DFT results

tetragonal B1 In1 Sb2 (space group P-4m2, no. 115) / DFT-PBEsol / theoretical density 6.029 g/cm³ / nearest-neighbor distance averaged over all atoms 2.466 Å / lattice parameter along the a axis 4.059 Å / c-axis lattice parameter 6.169 Å / mean distance d_avg of the 2 nearest atoms from the Sb site 2.369 Å
orthorhombic F1 O7 Sb3 (space group Cmmm, no. 65) / PW91 (remark: doubtful) / electronic DOS in a window of about ±0.4 eV centered on the Fermi energy 0.133 states/eV per atom
ZrTi3O8 (space group C222), +3% uniaxial strain along [001] / DFT (LDA) (remark: doubtful) / m_h* (harmonic average over directions) 2.288 m_0
Ta2NbC3 (space group I4/mmm) / PET-OMat-S (machine-learned potential) / bulk elastic modulus 304 GPa
rhombohedral Al1 As4 Ga6 Sb3 (space group R3m, no. 160) / PET-OMat-S (machine-learned potential) / bulk elastic modulus 52 GPa
PtSe2, sheet, on the lattice of PtS2 / DFT-HSE06 / theoretical lowest direct band-gap energy E_dir 1.996 eV
Cu2SSe (space group P3m1), +2% biaxial strain in the (0001) plane / DFT (LDA) / electronic DOS in a window of about ±0.4 eV centered on the Fermi energy 0.341 states/eV per atom / strain energy 8.186 meV per atom / average in-plane stress (tensile positive) 3.531 GPa
B1 N1, freestanding sheet, ε_biax = +0.75% in plane / DFT-PBEsol / electron affinity χ 1.34 eV
monoclinic Al1 B1 N2 (space group C2/m, no. 12), 1.5 GPa / rev-vdW-DF2 / theoretical VBM–CBM gap 2.89 eV
orthorhombic O6 Pb2 Sb1 V1 (space group Amm2, no. 38) / DFT-HSE06 / total magnetic moment per atom 0.20 μB per atom
trigonal Al3 P1 Sb2 (space group P3m1, no. 156), keeping the Al3AsSb2 lattice / PET-OMat-S (machine-learned potential) / elastic stiffness constant C44 25.82 GPa
pyrite-type RuTe2, 6 GPa / MACE-MPA-0 (machine-learned potential) / volume 21.5 Å³/atom; vs experiment: RuTe2 (Pa-3) at ambient pressure: volume = 21.75 Å³/atom (diffraction)
Nb1 S8 Ta3, freestanding sheet / DFT-PBEsol / lattice parameter along the a axis 6.600 Å / nearest-neighbor distance averaged over all atoms 2.456 Å / thickness between the outermost atoms 3.133 Å / shortest center-to-vertex distance in the S coordination polyhedron 2.452 Å / d_max from S to its first coordination shell 2.473 Å
orthorhombic K1 O6 Sc1 Zr2 (space group Amm2, no. 38) / SevenNet-0+D3(BJ) (machine-learned potential) / formation energy from the elements -3.07 eV/atom
trigonal C3 Hf2 Ti1 (space group P-3m1, no. 164), under biaxial strain of +0.75% in the (0001) plane / DFT-PBE / lattice parameter along the a axis 3.250 Å / c-axis lattice parameter 7.832 Å / theoretical density 10.22 g/cm³ / nearest-neighbor distance averaged over all atoms 2.274 Å / shortest center-to-vertex distance in the Ti coordination polyhedron 2.239 Å / d_max from Ti to its first coordination shell 2.239 Å
cryolite-type Na3YF6 (space group P21/c, no. 14) / DFT-PBE / formation energy from the elements -3.41 eV/atom
GeSi5N8 (space group I-4), -1.5% biaxial strain in the (001) plane / DFT-PBE / strain along the (001) plane normal 1.613 %
rhombohedral Au5 Ga1 (space group R32, no. 155), under biaxial strain of +2% in the (11-20) plane / PBEsol+D3(BJ) / electronic DOS in a window of about ±0.2 eV centered on the Fermi energy 0.303 states/eV per atom
orthorhombic Ni1 Si6 Ti2 (space group Immm, no. 71) / DFT-r2SCAN / electronic DOS in a window of about ±0.2 eV centered on the Fermi energy 0.519 states/eV per atom
CaGa2P2 (space group P63/mmc), +2.4% biaxial strain in the (0001) plane / PBE+D3 / volume 22.0 Å³/atom
tetragonal YOCl, under biaxial strain of +1.5% in the (001) plane / DFT-PBEsol (remark: doubtful) / m_h* (harmonic average over directions) 0.921 m_0
tetragonal O2 Pb1 Sn1 (space group P4/nmm, no. 129), under biaxial strain of +1.6% in the (001) plane / PET-OMAD-S+D3(BJ) (machine-learned potential) (remark: without LO-TO splitting) / top zone-centre optical mode 478 1/cm
monoclinic Ca1 O4 Zn3 (space group Pm, no. 6) / revPBE+D3(BJ) / effective mass of electrons 0.23 m_0
tetragonal Ge1 Si1 (space group I-4m2, no. 119) / BLYP / theoretical lowest direct band-gap energy E_dir 0.749 eV
hexagonal Co3 Ge1 Si2 Ti3 (space group P-62m, no. 189), 12 GPa / DFT (LDA) / volume 11.8 Å³/atom
BAs (space group P-6m2) / DFT (LDA) / volume 17.6 Å³/atom; vs experiment: BAs (F-43m): volume = 13.63 Å³/atom (diffraction)
rhombohedral Cd1 O6 Sn2 Zn1 (space group R3, no. 146) / DFT-PBEsol / m_h* (harmonic average over directions) 2.401 m_0
orthorhombic Ge3 S1 Se2 (space group Immm, no. 71) / DFT-PBEsol / G_H 50.29 GPa / E_Hill 121.0 GPa / VRH Poisson's ratio 0.203 / longitudinal acoustic velocity (polycrystalline average) 4.970 km/s / aggregate shear-wave velocity V_S 3.034 km/s / Debye temperature Θ_D from the average sound velocity 363.5 K
cubic Na1 O2 Rh1 (space group Fd-3m, no. 227) / PET-OMat-S (machine-learned potential) / lowest optical-branch frequency at the BZ center (negative for an imaginary mode) 166.9 1/cm
orthorhombic Al4 Ta1 Ti1 (space group Imma, no. 74), ε_[010] = +1.5%, uniaxial / MACE-MPA-0 (machine-learned potential) / volume 16.0 Å³/atom
Li7VAs4 (space group C2/c) / DFT-PBEsol / lattice parameter along the a axis 13.27 Å / unit cell dimension b 6.016 Å / c-axis lattice parameter 11.91 Å / theoretical density 3.122 g/cm³ / nearest-neighbor distance averaged over all atoms 2.483 Å / β angle of the conventional unit cell 116.7 °
orthorhombic Au2 Ge1 Si1 Sr2 (space group Pmm2, no. 25) / DFT-PBE / theoretical VBM–CBM gap 0.00 eV